r2SCAN meta-GGA run on quaternary Heusler MnCoNiSn (space group F-43m) finished: ΔEf = -0.23 eV per atom
TM run on Co6Zn3Sn2Pb (space group Immm) (remark: doubtful: it includes the strain energy of another functional's geometry) finished: ΔEf = 0.01 eV per atom
PET-MAD-S 1.6 (machine-learned potential) run on CdZnSeTe (space group P3m1), -1.5% biaxial strain in the (0001) plane finished: softest optical mode frequency at q = 0 (negative if unstable) = 26.73 1/cm
PET-OMat-S (machine-learned potential) run on Ta3NbW2Ru2 (space group Pmm2) finished: Voigt–Reuss–Hill shear modulus = 99.19 GPa, E_VRH = 261.6 GPa, Poisson's ratio νH in the Hill approximation = 0.319, polycrystalline P-wave velocity = 4.967 km s⁻¹, transverse sound velocity vt of the polycrystalline aggregate = 2.562 km s⁻¹, Debye temperature from elastic wave velocities = 335.1 K
r2SCAN meta-GGA run on YMoC2 (space group P63/mmc) finished: crystal density = 6.935 g cm⁻³, average nearest-neighbour interatomic distance = 2.260 Å, cell parameter a = 3.254 Å, c lattice constant = 10.90 Å, ⟨d⟩ from the Y site to its 6 NNs = 2.467 Å
MACE-MPA-0 (machine-learned potential) run on CaCdAg4 (space group F-43m) finished: ΔEf = -0.21 eV per atom
MACE-MPA-0+D3(BJ) (machine-learned potential) run on CaNbSbO6 (space group Cm) finished: mean atomic volume = 14.1 A^3/atom
SevenNet-l3i5 (machine-learned potential) run on La2Fe2Al2C (space group C2/m), +1.6% biaxial strain in the (001) plane, other dimensions held finished: softest optical mode frequency at q = 0 (negative if unstable) = 85.82 1/cm
PET-OMAD-S (machine-learned potential) run on wurtzite GaN (space group P63mc), +4.5% shear strain between [0001] and [1-100] finished: strain energy Es = 6.297 meV atom⁻¹, shear stress = 3.889 GPa
HSE06 hybrid DFT run on V4Cr (space group R-3m) finished: density of states within about 0.2 eV of the Fermi energy = 0.915 states/eV per atom
r2SCAN meta-GGA run on La8AgAuAl2 (space group I4/mmm), +1.5% shear strain between [100] and [001] (remark: without LO-TO splitting) finished: highest-frequency Γ mode without LO–TO splitting = 220 1/cm
r2SCAN meta-GGA run on Zr6SnSi (space group Pm-3) finished: mean atomic volume = 21.2 A^3/atom
r2SCAN meta-GGA run on Ba2IBr3 (space group P-4m2) finished: ΔEf = -2.54 eV per atom
SOGGA11-X run on In3GaAlP5 (space group R3m) finished: calculated direct band gap = 3.368 eV
GGA-PBEsol run on rhombohedral LaAlO3, +0.8% biaxial strain in the (10-10) plane finished: calculated VBM–CBM gap = 3.75 eV; vs experiment: unstrained LaAlO3 (R-3c): band gap = 5.6 eV (single crystal, optical measurement)
MACE-MPA-0 (machine-learned potential) run on AlB6N4P3 (space group R3m), +3% biaxial strain in the (0001) plane finished: softest optical mode frequency at q = 0 (negative if unstable) = 80.42 1/cm
PET-MAD-S 1.6+D3(BJ) (machine-learned potential) run on Ga2Se5 (space group I4/m) finished: mean atomic volume = 24.3 A^3/atom
PET-MAD-S 1.6 (machine-learned potential) run on GaAsSSe3 (space group P1) finished: ΔEf = -0.31 eV per atom
GGA-PBEsol run on Mo2AuC (space group P63/mmc) finished: softest optical mode frequency at q = 0 (negative if unstable) = 57.82 1/cm, phonon contribution to the basal-plane electrical resistivity at 300 K = 37.34 μΩ cm, c-axis resistivity due to electron-phonon scattering at 300 K = 38.69 μΩ cm, λe-ph = 0.716, electron mean free path at 300 K = 3.192 nm
r2SCAN meta-GGA run on CoNi2CuAl4 (space group Pmmm) finished: density of states within about 0.2 eV of the Fermi energy = 0.465 states/eV per atom
HSE06 hybrid DFT run on TaNO (space group C2/m) finished: calculated VBM–CBM gap = 3.36 eV; vs experiment: optical gap = 2.15 eV (roughly, at an unstated temperature)
BEEF-vdW run on Sr2TlTaO6 (space group Fm-3m) finished: ΔEf = -2.42 eV per atom
GGA-PBEsol run on HfPd2Al (space group P63/mmc) finished: ΔEf = -0.84 eV per atom
revTPSS run on Al3B2P3As2 (space group R3m), +1.5% biaxial strain in the (0001) plane finished: calculated direct band gap = 0.609 eV